Within DFT-r2SCAN, C6 La1 (P6_3/mmc, No. 194) is found to have a cell volume per atom of 11 Å3/atom.
Within r2SCAN+rVV10, Ag5 Cl5 Hg4 P8 (C2/m, No. 12) is found to have a cell volume per atom of 22 Å3/atom.
rock-salt zinc telluride was studied in r2SCAN+rVV10, where its cell volume per atom equals 23 Å3/atom. As measured, ZnTe (F-43m) has a volume of 28.08 Å³/atom (diffraction).
Within DFT-HSE06, Li5 O5 Sb1 (C2/m, No. 12) is found to have a cell volume per atom of 10 Å3/atom. In experiments on it, the volume is 9.64 Å³/atom (diffraction).
Ge1 Hf3 O8 (P1, No. 1) was studied in DFT-r2SCAN, where its cell volume per atom equals 11 Å3/atom.
KGeAs (R3m) was studied in HSE06+D3, where its cell volume per atom equals 26 Å3/atom.
Within r2SCAN+rVV10, Cl1 Ge1 I1 (P3m1, No. 156) is found to have a cell volume per atom of 30 Å3/atom.
Within DFT-r2SCAN, Al7 Hf6 (R-3m, No. 166) is found to have a cell volume per atom of 18 Å3/atom.
Within DFT-r2SCAN, NaLiSn2Sb2 (P-3m1) is found to have a cell volume per atom of 30 Å3/atom.
C1 Ir1 La1 (P4_2/mmc, No. 131) was studied in DFT-r2SCAN, where its cell volume per atom equals 19 Å3/atom.
S1 Se1 Ta1 (P3m1, No. 156) was studied in DFT-r2SCAN, where its cell volume per atom equals 22 Å3/atom.
K1 Rb1 Se2 Te1 (Cmc2_1, No. 36) was studied in DFT-r2SCAN, where its cell volume per atom equals 34 Å3/atom.
Mo7 V1 (Im-3m, No. 229) was studied in DFT-r2SCAN, where its cell volume per atom equals 15 Å3/atom.
Al2 Si1 Ti1 (I-4m2, No. 119) was studied in DFT-r2SCAN, where its cell volume per atom equals 15 Å3/atom.
Li2 P2 Ti1 (I-42d, No. 122) was studied in r2SCAN+rVV10, where its cell volume per atom equals 19 Å3/atom.
RbIn3Sn (I4mm) was studied in DFT-r2SCAN, where its cell volume per atom equals 32 Å3/atom.
1T-NbS2 (P-3m1) was studied in DFT-r2SCAN, where its cell volume per atom equals 20 Å3/atom.
Within r2SCAN+rVV10, As2 Na1 Ru2 (I4/mmm, No. 139) is found to have a cell volume per atom of 18 Å3/atom.
Within DFT-r2SCAN, lithium hexafluorotantalate (R-3, No. 148) is found to have a cell volume per atom of 13 Å3/atom.
Co1 Na1 Se2 (P-3m1, No. 164) was studied in DFT-r2SCAN, where its cell volume per atom equals 19 Å3/atom.
Within DFT-r2SCAN, Cu3 Te2 (P-42_1m, No. 113) is found to have a cell volume per atom of 20 Å3/atom.
Within DFT-r2SCAN, KReO4 (I41/a) is found to have a cell volume per atom of 17 Å3/atom. As measured, it has a volume of 16.92 Å³/atom (diffraction).
Within r2SCAN+rVV10, As2 S1 Sn1 (Pmn2_1, No. 31) is found to have a cell volume per atom of 24 Å3/atom.
Within r2SCAN+rVV10, As1 S2 Tl1 (Cc, No. 9) is found to have a cell volume per atom of 26 Å3/atom. When As1 S2 Tl1 (P21/c) is measured, the volume is 25.86 Å³/atom (diffraction).
Within r2SCAN+rVV10, K3Cu3As2 (R-3m) is found to have a cell volume per atom of 24 Å3/atom.
Within DFT-PBE, N2 O3 Sr6 (C2/m, No. 12) is found to have a cell volume per atom of 21 Å3/atom.
Within DFT-r2SCAN, La3CuGe2 (Pnma) is found to have a cell volume per atom of 27 Å3/atom.
Within DFT-r2SCAN, B1 C1 Mo1 W1 (Cmcm, No. 63) is found to have a cell volume per atom of 10 Å3/atom.
Within DFT-r2SCAN, As2 K1 Ni2 (I4/mmm, No. 139) is found to have a cell volume per atom of 20 Å3/atom.
Within DFT-r2SCAN, niobium(V) oxide (Cmm2, No. 35) (treated as non-magnetic) is found to have a cell volume per atom of 14 Å3/atom. Experimentally, Nb2O5 (C2/c) has a volume of 11.91 Å³/atom (diffraction).
CsCl-type TlBr (Pm-3m) was studied in r2SCAN+rVV10, where its cell volume per atom equals 31 Å3/atom. When it is measured, the volume is 31.52 Å³/atom (diffraction).
Within DFT (LDA), Au1 Cl5 Cs2 Pd1 (P4/mmm, No. 123) is found to have a cell volume per atom of 27 Å3/atom.